Simulation summary

Within DFT (r2SCAN), α-Tl (biaxial ε_∥ = -1%, (0001) plane) is found to have a theoretical band gap of 0.0 eV. As measured, unstrained Tl (P63/mmc) has a band gap of 0 eV (a metal, no gap).
Within rSCAN, MnVC2 [P-6m2] (uniaxial [0001] strain of -3%) is found to have a mean density of states in a window of roughly ±0.2 eV centred on E_F of 0.372 states/eV per atom and an average v_F of 2.493 10⁵ m/s.
Na4FeO3 [Cc] (+2% uniaxial strain along [001]) was studied in hybrid DFT (HSE06), where its total magnetic moment per atom equals 0.5 μ_B/atom.
In2GaSbAs2 [Imm2] was studied in revPBE, where its formation energy from the elements equals -0.3 eV/atom.
Within DFT-PBE, GeHf2N4 [P21/m] (remark: doubtful) is found to have a formation energy from the elements of -0.9 eV/atom.
MoSeTe [P63mc] was studied in PBE+D3(BJ) (remark: doubtful), where its average high-frequency dielectric constant equals 16.55 and its directionally averaged long-wavelength refractive index equals 4.069.
Within DFT-PBEsol, K4InTaCl12 [R-3m] (biaxial ε_∥ = +1.5%, (0001) plane) is found to have an E(ε) − E(0) of 0.314 meV/atom and a ⟨σ_∥⟩ (tension positive) of 0.322 GPa.
ScNbO4 [P-4m2] (at 6 GPa) was studied in DFT (LDA) (remark: doubtful), where its electron effective mass m* equals 0.56 m_e.
Within PBE+U, TiSiO4 [I-4] is found to have a θ_D from the mean sound velocity of 298.4 K.
Within DFT (r2SCAN), a sheet of Ga2TeSe (+1.5% uniaxial strain along a shortest lattice vector) is found to have an E(ε) − E(0) of 1.365 meV/atom and a uniaxial membrane stress (negative in compression) of 0.984 N/m.
Within rev-vdW-DF2, PbSnSSe [Amm2] (remark: doubtful) is found to have an electron effective mass m* of 0.21 m_e.
NbTaC2 [P4/mmm] was studied in DFT-PBEsol, where its θ_D from the mean sound velocity equals 640.2 K.
LiBaF3 [Pm-3m] was studied in optB88-vdW (remark: without LO-TO splitting), where its maximum zone-center phonon frequency (no LO-TO splitting) equals 370 1/cm.
Mo3CrN4 [P-3m1] (uniaxial [1-100] strain of +0.8%) was studied in DFT-PBE, where its theoretical band gap equals 0.0 eV.
MnCoGe [P63/mmc] (biaxial ε_∥ = +1%, (0001) plane) was studied in DFT-PBEsol, where its total magnetic moment per atom equals 1.0 μ_B/atom. Experimentally, unstrained MnCoGe (Ni2In type, P63/mmc) has a saturation moment per atom of 0.9 μB.
TaSiCSn [Pmm2] (at 2.5 GPa) was studied in DFT-PBEsol, where its mean density of states in a window of roughly ±0.2 eV centred on E_F equals 0.536 states/eV per atom and its average v_F equals 3.900 10⁵ m/s.
Within MACE-MPA-0 (machine-learned potential), TiO2 [P3121] is found to have a wavenumber of the lowest-lying optical phonon at the Brillouin zone centre (negative if imaginary) of 74.67 1/cm.
Within WC, graphite (C) [P63/mmc] (remark: doubtful: it includes the strain energy of another functional's geometry) is found to have an energy relative to the diamond cubic phase of -36.62 meV/atom.
Within rVV10, VMoSTe3 [P3m1] is found to have a formation energy from the elements of -0.3 eV/atom.
TaGe2 [P6222] (+2.25% biaxial strain in the (0001) plane) was studied in CHGNet 0.3.0 (machine-learned potential), where its average volume per atom equals 17 A^3/atom. Experimentally, unstrained TaGe2 (P6222) has a volume of 15.79 Å³/atom (diffraction).
PdNi6AgIn4 [Pmm2] (biaxial ε_∥ = +2.25%, (001) plane) was studied in DFT-PBEsol, where its theoretical band gap equals 0.0 eV.
CsAgF3 perovskite [I4/mcm] (+2.25% uniaxial strain along [110]) was studied in PET-MAD-S 1.6 (machine-learned potential), where its average volume per atom equals 18 A^3/atom. In the lab, unstrained CsAgF3 (I4/mcm) shows a volume of 17.94 Å³/atom (diffraction).
W3Cu [P2/m] was studied in DFT-PBE, where its mean density of states in a window of roughly ±0.2 eV centred on E_F equals 0.699 states/eV per atom.
Within Tersoff (force field), Ge7Si [Pmm2] (biaxial ε_∥ = -1.5%, (100) plane) is found to have a wavenumber of the lowest-lying optical phonon at the Brillouin zone centre (negative if imaginary) of 109.1 1/cm.
Within MACE-MPA-0 (machine-learned potential), AgGaOS [R3m] is found to have a formation energy from the elements of -0.6 eV/atom.
Within DFT (r2SCAN), Ag2In3 [C2/m] (at 0.5 GPa) is found to have an average volume per atom of 22 A^3/atom.
W2V2SeTe7 [Pm] was studied in DFT (LDA), where its theoretical band gap equals 0.0 eV.
Within DFT-PBEsol, Sr2ZrPbO6 [P4/mmm] is found to have an electron effective mass m* of 0.21 m_e.
Within DFT (r2SCAN), CoPtGeSi [Pm] is found to have an average volume per atom of 14 A^3/atom.
Within DFT-PBEsol, VFeSb [F-43m] (using the NbFeSb cell parameters) is found to have a theoretical band gap of 0.3 eV.
BiVS4 [P2/m] (+1.5% [010] uniaxial strain, lateral dimensions fixed) was studied in PBE+D3(BJ) (remark: doubtful: the average over energy may be far from the value at the Fermi level itself, and can even change the other way), where its mean density of states in a window of roughly ±0.2 eV centred on E_F equals 0.363 states/eV per atom.
MnFePt2 [I-4m2] (uniaxial [001] strain of -0.5%) was studied in MACE-MPA-0 (machine-learned potential), where its average volume per atom equals 14 A^3/atom.